hexagonal FeSe (space group P63/mmc) (at 3 GPa) was studied in GGA-PBEsol (remark: without LO-TO splitting), where its top optical phonon equals 225 cm⁻¹.

cubic TiLi2Al (space group Fm-3m) was studied in r²SCAN (remark: without LO-TO splitting), where its top optical phonon equals 478 cm⁻¹.

An atomically thin sheet of MoSSe (-1.5% biaxial strain in its plane) was studied in GGA-PBEsol (remark: without LO-TO splitting), where its top optical phonon equals 433 cm⁻¹.

Within PET-OMAD-S (machine-learned potential), trigonal MgSnAs2 (space group P3m1) (remark: without LO-TO splitting) is found to have a top optical phonon of 324 cm⁻¹.

Within PET-OMat-S (machine-learned potential), tetragonal TaWC2 (space group P4/mmm) (remark: without LO-TO splitting) is found to have a top optical phonon of 587 cm⁻¹.

Within PET-OMat-S (machine-learned potential), cubic TiAu (space group Pm-3m) (on the lattice of TiPt) (remark: without LO-TO splitting) is found to have a top optical phonon of 175 cm⁻¹.

Within GGA-PBE, cubic AlN (space group Fm-3m) (-4.5% biaxial strain in the (110) plane, other dimensions held) (remark: without LO-TO splitting) is found to have a top optical phonon of 626 cm⁻¹. In the lab, AlN (F-43m) shows a highest zone-centre phonon of 646 cm⁻¹ (film, infrared spectroscopic ellipsometry).

orthorhombic ordered Ta0.5Nb0.5As (space group Imm2) (+1% biaxial strain in the (001) plane) was studied in PET-OMat-S (machine-learned potential) (remark: without LO-TO splitting), where its top optical phonon equals 264 cm⁻¹.